Al$_{2}$B$_{3}$N$_{5}$ in #160 by PBEsol -> conduction-band effective mass 0.44 m_0
ordered Cd$_{0.5}$Zn$_{0.5}$S in #156, biaxial ε$_{∥}$ = +0.5%, (0001) plane by PET-OMat-S (machine-learned potential) -> energy difference ΔE with respect to the unstrained lattice 0.383 meV/atom, mean in-plane stress σ$_{∥}$ (positive = tensile) 0.526 GPa
cubic Pb$_{2}$MgTeO$_{6}$, biaxial ε$_{∥}$ = +0.5%, (001) plane by PBE -> energy difference ΔE with respect to the unstrained lattice 0.332 meV/atom, mean in-plane stress σ$_{∥}$ (positive = tensile) 1.020 GPa
InMg$_{6}$LiO$_{8}$ in #123 by PBE (remark: doubtful) -> harmonic mean of the directional hole effective masses 1.473 m_0
ordered W$_{0.75}$Mo$_{0.25}$O$_{3}$ in #38, ε = -3% along [100], all other strain components zero by PBEsol (remark: doubtful) -> harmonic mean of the directional hole effective masses 1.577 m_0, energy difference ΔE with respect to the unstrained lattice 14.05 meV/atom
4H-SiC, biaxial ε$_{∥}$ = +1.5%, (0001) plane by Tersoff (force field) (remark: without LO-TO splitting) -> ω$_{max}$(Γ) 976 1/cm [measured: unstrained SiC (3-layer polytype, F-43m): highest zone-centre phonon = 795 cm⁻¹ (Raman)]
Ga$_{3}$Co in #136, under uniaxial strain of -2% in the [100] direction by SevenNet-l3i5 (machine-learned potential) -> average volume per atom 15.9 Å3/atom [measured: unstrained Ga3Co (P42/mnm): volume = 15.60 Å³/atom (diffraction)]
rock-salt GeTe by PET-MAD-S 1.6 (machine-learned potential) -> polycrystalline longitudinal sound velocity 3.991 km/s, transverse wave speed c$_{T}$ in a polycrystalline solid 2.449 km/s, Debye temperature derived from elastic moduli 269.5 K [measured: GeTe (R3m): longitudinal speed of sound = 3437 m/s, or 3.437 km/s, transverse speed of sound = 1.8 km/s (polycrystal, resonant ultrasound spectroscopy); GeTe (rhombohedral, R3m): Debye temperature = 215.3 K (ceramic, 300 K, from elastic constants, derived from ultrasonic sound velocities)]